Computed values

CaZnAsF in P-6m2, hexagonal (P = 6 GPa) was studied in PET-MAD-S 1.6 (machine-learned potential), where its volume equals 22.4 Å³/atom.
Within PET-OMat-S (machine-learned potential), Fe8Co5Pd3 in Cmm2, orthorhombic (under biaxial strain of -1.5% in the (001) plane) is found to have a volume of 12.3 Å³/atom.
CoCuSn2 in P-3m1, trigonal (under biaxial strain of -1.6% in the (11-20) plane) was studied in PET-OMat-S (machine-learned potential), where its volume equals 17.8 Å³/atom.
In the lab, SiC (P3m1) shows a volume of 10.33 Å³/atom (diffraction). Within PET-MAD-S 1.6+D3(BJ) (machine-learned potential), 21R-SiC in R3m is found to have a volume of 10.2 Å³/atom.
Within GGA-PBE, CoNiGeSi in P21, monoclinic (uniaxial strain ∥ [100]: -2.4%) is found to have a volume of 11.9 Å³/atom.
scheelite-type NaReO4 was studied in GGA-PBEsol, where its volume equals 13.9 Å³/atom.
ordered Hf0.25Ti0.75O2 in Cm, monoclinic was studied in GGA-PBEsol, where its volume equals 12.5 Å³/atom.
In the lab, ZrO2 (Fm-3m) shows a volume of 11.34 Å³/atom (diffraction). fluorite ZrO2 was studied in rigid-ion Morse (force field), where its volume equals 11.0 Å³/atom.
When unstrained Pd (Fm-3m) is measured, the volume is 14.71 Å³/atom (diffraction). Within RPBE, Pd in Fm-3m (-0.5% uniaxial strain along [111]) is found to have a volume of 15.7 Å³/atom.
ordered ZrS0.75Se0.75Te0.5 in Pm, monoclinic was studied in PBE+D3(BJ), where its volume equals 24.6 Å³/atom.
Sc3GaAl2N6 in Amm2, orthorhombic (under biaxial strain of +1.2% in the (100) plane) was studied in GGA-PBEsol, where its volume equals 11.9 Å³/atom.
Experimentally, MnTe (P63/mmc) has a volume of 25.08 Å³/atom (diffraction). MnTe in P63/mmc, hexagonal was studied in SevenNet-0 (machine-learned potential) (remark: doubtful: it relaxed to a cell whose proportions differ from the given one's by over 8%), where its volume equals 22.9 Å³/atom.